{"formula": "HfGe2", "sg": "Cmcm", "xc": "PBEsol", "E_form [eV/atom]": -0.56}
{"formula": "MgCd4Hg3S8", "sg": "P3m1", "case": "neutral Hg-on-Cd antisite (site 4 of 4), 48-atom cell, from the pure elements", "xc": "GAM", "remark": "doubtful: it includes the strain energy of another functional's geometry", "formation enthalpy [eV]": 1.25}
{"formula": "BaSi", "sg": "Pnma", "case": "(010) surface, 4.1 Å film", "xc": "MVS", "density of states within about 0.2 eV of the Fermi energy [states/eV per atom]": 0.917}
{"formula": "ordered Mg0.4Cd0.6S(11-20)", "sg": "R-3m", "case": "film thickness 5.6 Å", "xc": "r2SCAN", "remark": "doubtful", "work function Φ [eV]": 4.81}
{"formula": "PdCoFe6", "sg": "R-3m", "case": "Ru at the Fe position (next to 1 Co, 10 Fe and 3 Pd), sublattice concentration 1/24", "xc": "PBEsol", "a-axis length [Å]": 4.051, "cell length c [Å]": 19.91, "average bond length at the dopant site (14 nearest neighbors) [Å]": 2.688, "per-atom volume change ΔV/V_0 [%]": 0.568}
{"formula": "NbZrNO3", "sg": "P2_1", "case": "In at the Zr position, sublattice concentration 1/4", "xc": "r2SCAN", "calculated HOMO-LUMO gap [eV]": 1.024}
{"formula": "MoMgF6", "sg": "C2/m", "case": "two-dimensional crystal, thickness 1 layer", "xc": "HLE16", "largest local magnetic moment (spin contribution) [μB]": 1.969}
{"formula": "zinc-blende CdSe", "sg": "F-43m", "xc": "BLYP", "V/N [Å^3/atom]": 30.9, "experiment": "CdSe (P63mc): volume 28.05 Å³/atom (diffraction)"}
{"formula": "Pb2SeTe", "sg": "R3m", "case": "Sb substituting for Se, 1 in 7", "xc": "PBEsol", "remark": "doubtful", "M_tot per cell [μB]": 0.238, "largest local magnetic moment (spin contribution) [μB]": 0.028}
{"formula": "Al2Zr8C3N3", "sg": "P-3m1", "case": "neutral C antisite on the N site (site 1 of 2), 48-atom supercell, referenced to the pure elements", "xc": "r²SCAN+rVV10+SOC", "remark": "doubtful: it includes the strain energy of another functional's geometry", "formation enthalpy [eV]": 1.56}
{"formula": "AgSn2TeSe3", "sg": "R-3m", "case": "neutral Sn-on-Te antisite, 28-atom cell, from the pure elements", "xc": "r2SCAN", "formation enthalpy [eV]": 0.74}
{"formula": "GaCu3Ca2(10-10)", "sg": "P6_3/mmc", "case": "film thickness 4.6 Å", "xc": "PET-MAD-S 1.6 (machine-learned potential)", "surface energy σ [J/m^2]": 0.79}
{"formula": "RhTi2(110)", "sg": "I4/mmm", "case": "film thickness 8.6 Å", "xc": "HISS", "density of states within about 0.2 eV of the Fermi energy [states/eV per atom]": 0.777}
{"formula": "Ta15YSe8", "sg": "I4mm", "xc": "LDA", "density of states within about 0.4 eV of the Fermi energy [states/eV per atom]": 0.581}
{"formula": "Cu2ZnSiSe4", "sg": "Pmn21", "xc": "HSE06", "a-axis length [Å]": 7.776, "lattice parameter b [Å]": 6.832, "cell length c [Å]": 6.483, "experiment": "a = 7.83, b = 6.737, c = 6.449 Å (295 K, X-ray powder diffraction, on the paper's own axes)"}
{"formula": "Zn3AuCa(100)", "sg": "I4mm", "case": "film thickness 4.1 Å", "xc": "HSE03", "remark": "doubtful: it includes the strain energy of another functional's geometry", "surface energy σ [J/m^2]": 0.85}
{"formula": "TaRb2F2Br4(110)", "sg": "C2/m", "case": "film thickness 11.9 Å", "xc": "HSE03+SOC", "work function Φ [eV]": 3.80}
{"formula": "In2Pd4ZrHf(11-20)", "sg": "P-6m2", "case": "film thickness 4.5 Å", "xc": "PET-MAD-S 1.6 (machine-learned potential)", "surface energy σ [J/m^2]": 1.45}
{"formula": "HgMnK2Cl6(110)", "sg": "P-1", "case": "film thickness 10.8 Å", "xc": "r²SCAN+rVV10", "remark": "not the ground state", "ionization energy [eV]": 6.33}
{"formula": "NiTiBaAs2", "case": "slab cut parallel to the (100) plane, roughly 12 Å in thickness, outermost Ti sites occupied by Hf", "xc": "HISS", "largest local magnetic moment (spin contribution) [μB]": 0.881}
{"formula": "CuKTe", "case": "slab cut parallel to the (11-20) plane, thickness t ≈ 11 Å (ordered-cell indices), Cs substitution at the outermost K sites", "xc": "HSE06", "E_vac − E_CBM [eV]": 1.64}
{"formula": "GaIn4P4Sb", "sg": "Imm2", "xc": "r2SCAN", "effective mass of electrons [m_0]": 0.06}
{"formula": "Zr3S2Se3Te", "case": "neutral vacant Zr site (next to 1 S, 4 Se and 1 Te) in a sheet, 27 atoms/cell", "xc": "GFN1-xTB (tight binding)", "calculated largest energy gap near the Fermi level [eV]": 0.536, "calculated HOMO-LUMO gap [eV]": 0.536}
{"formula": "Pt4YGe", "sg": "Pmma", "xc": "r²SCAN+SOC", "calculated bandgap [eV]": 0.00}
{"formula": "CuNiSr2", "sg": "P6_3/mmc", "xc": "r²SCAN+rVV10", "V/N [Å^3/atom]": 29.4}
{"formula": "ordered CdS0.75Te0.25(010)", "sg": "Cm", "case": "film thickness 4.2 Å", "xc": "HSE06", "calculated bandgap [eV]": 3.23}
{"formula": "Ag2GeS2Te", "sg": "Imm2", "xc": "SevenNet-0 (machine-learned potential)", "V/N [Å^3/atom]": 26.0}
{"formula": "NaAg2AsO4", "sg": "I-42m", "case": "(100) surface, 7.4 Å film", "xc": "HSE06", "calculated bandgap [eV]": 1.93}
{"formula": "Sn2Ag8Mg(110)", "sg": "C2/m", "case": "film thickness 7.9 Å", "xc": "HSE12s", "density of states within about 0.2 eV of the Fermi energy [states/eV per atom]": 0.360}
{"formula": "Yb6O6Se2S", "sg": "P-31m", "xc": "HSE06", "V/N [Å^3/atom]": 15.8}
{"formula": "AlNiCoTi", "sg": "F-43m", "case": "Au at the Co position, sublattice concentration 1/8", "xc": "r2SCAN", "a-axis length [Å]": 5.859, "average bond length at the dopant site (8 nearest neighbors) [Å]": 2.625, "per-atom volume change ΔV/V_0 [%]": 2.432}
{"formula": "Tl2KBr3(010)", "sg": "Immm", "case": "film thickness 16.4 Å", "xc": "LDA", "calculated bandgap [eV]": 2.86}